compound & space group & case & method & remark & result & experimental value \\
\hline
orthorhombic Ti₂VMoSi₈ & C222 & - & DFT-PBE & - & largest V–ligand distance in the first coordination shell 2.754 Å & - \\
PbMgSSe & R3m & - & DFT-PBE & - & average volume per atom 28 Å^3/atom & - \\
cubic FePb₂TaO₆ & Fm3̄m & lattice fixed to that of ScPb₂TaO₆ & DFT-PBE & - & average nearest-neighbor distance ⟨d_NN⟩ 2.201 Å; average nearest-neighbor distance at the 6-coordinate Fe site 2.079 Å & - \\
tetragonal CuSnO₂ & P4mm & - & DFT (LDA) & doubtful: it relaxed to a cell whose proportions differ from the given one's by over 8% & electronic density of states near the Fermi level (within about 0.2 eV) 0.445 states/eV per atom; ⟨v_F⟩ 3.445 10⁵ m/s & - \\
Cd3MnTe4 & Pmm2 & - & DFT-PBE & - & theoretical band gap 1.0 eV & - \\
GaAl4As5 & Cm & - & GFN1-xTB (tight binding) & - & lowest ω_opt(Γ) (< 0 if imaginary) 54.71 1/cm & - \\
ReMoS₄ & - & sheet & PBE+rVV10L & - & work function 4.5 eV & - \\
Ge2Y2Te5 & P-3m1 & - & PET-OMat-S (machine-learned potential) & - & E_f -0.8 eV atom⁻¹ & - \\
cubic ScN & - & - & DFT-PBEsol & - & electronic density of states near the Fermi level (within about 0.2 eV) 0.025 states/eV per atom & - \\
osbornite (TiN) & - & uniaxial ε_[001] = +3%, ε_⊥ = 0 & DFT-PBEsol & without LO-TO splitting & ω_max(Γ) 530 1/cm & - \\
tetragonal GaBP₂ & P4̄m2 & - & PET-OMAD-S (machine-learned potential) & - & lowest ω_opt(Γ) (< 0 if imaginary) 158.1 1/cm & - \\
monoclinic HfSn₃O₈ & C2/m & (001) in-plane biaxial strain of +1.6% & SevenNet-l3i5 (machine-learned potential) & - & average volume per atom 13 Å^3/atom & - \\
hexagonal Mg₂PCl & P6̄m2 & - & DFT-PBE & - & theoretical band gap 1.2 eV & - \\
cubic RhCoCuAl & F4̄3m & - & MACE-MPA-0 (machine-learned potential) & - & G_Hill 66.91 GPa; Young's modulus (Voigt–Reuss–Hill average) 178.1 GPa; elastic constant C11 219.2 GPa; elastic constant C12 154.1 GPa; elastic constant C44 108.0 GPa; ν (Hill average) 0.331 & - \\
SnSi4C5 & R3m & -1% biaxial strain in the (0001) plane & DFT-PBE & - & electron effective mass m* 0.39 m0 & - \\
cubic BaTiO₃ & - & starting symmetry: Pmmm & DFT-HSE06 & - & theoretical band gap 3.0 eV & band gap = 3.41 eV (thermal gap from high-temperature equilibrium conductivity (above 600 C), conductivity minimum vs PO2) \\
rhombohedral PdAuAgBi & R3̄m & at 10 GPa & DFT-r2SCAN & - & electronic density of states near the Fermi level (within about 0.2 eV) 0.268 states/eV per atom & - \\
tetragonal ZrTiO₄ & I4̄m2 & (001) in-plane biaxial strain of +1% & DFT-HSE06 & - & theoretical band gap 3.7 eV & unstrained ZrTiO4 (alloy, Pbcn): band gap = 3.65 eV (diffuse reflectance at room temperature) \\
tetragonal MnFeCo₃Pd₃ & P4mm & lattice fixed to that of MnFeCo₃Ni₃ & DFT-PBEsol & - & average nearest-neighbor distance ⟨d_NN⟩ 2.374 Å; average nearest-neighbor distance at the 12-coordinate Pd site 2.520 Å & - \\
monoclinic TaNb₃As₂P₂ & Cm & (010) in-plane biaxial strain of +0.75% & PET-OMat-S (machine-learned potential) & - & strain energy 1.593 meV per atom; ⟨σ_∥⟩ (tension positive) 1.942 GPa & - \\
cubic TiGeO₄ & F4̄3m & at 3 GPa & B3PW91 & - & theoretical band gap 6.4 eV & - \\
rhombohedral MgSi₂ & R3̄m & uniaxial ε_[0001] = +1.6%, ε_⊥ = 0 & DFT-r2SCAN & - & electronic density of states near the Fermi level (within about 0.2 eV) 0.243 states/eV per atom; ⟨v_F⟩ 7.756 10⁵ m/s & - \\
monoclinic Sc₂InGaS₆ & Cm & - & SevenNet-l3i5 (machine-learned potential) & - & average volume per atom 22 Å^3/atom & - \\
hexagonal In₂GaAlS₆ & P6̄m2 & - & DFT-r2SCAN & - & theoretical band gap 0.8 eV & - \\